BaB6 [Pm-3m]
functional: GGA-PBEsol
remark: without LO-TO splitting
highest Γ-point phonon frequency: 1131 cm^-1

matlockite (PbFCl) [P4/nmm]
functional: LDA
remark: without LO-TO splitting
highest Γ-point phonon frequency: 307 cm^-1

ScInN2 [P-4m2]
functional: GGA-PBEsol
remark: without LO-TO splitting
highest Γ-point phonon frequency: 588 cm^-1

wurtzite GaSb [P6_3mc], +2.4% uniaxial strain along [11-20], other dimensions held
functional: SevenNet-l3i5 (machine-learned potential)
remark: without LO-TO splitting
highest Γ-point phonon frequency: 173 cm^-1
experiment: unstrained GaSb (zinc blende, F-43m): highest zone-centre phonon = 225.6 cm⁻¹ (Raman scattering)

AlIn5SbAs5 [Pm]
functional: MACE-MPA-0 (machine-learned potential)
remark: without LO-TO splitting
highest Γ-point phonon frequency: 328 cm^-1

PbSe, sheet, +4.8% biaxial strain in its plane
functional: GFN1-xTB (tight binding)
remark: without LO-TO splitting
highest Γ-point phonon frequency: 204 cm^-1

rock-salt TiN [Fm-3m], +2.25% biaxial strain in the (001) plane
functional: GGA-PBE
remark: without LO-TO splitting
highest Γ-point phonon frequency: 526 cm^-1

ScTlS2 [P6_3/mmc], +1% biaxial strain in the (10-10) plane
functional: GGA-PBEsol
remark: without LO-TO splitting
highest Γ-point phonon frequency: 358 cm^-1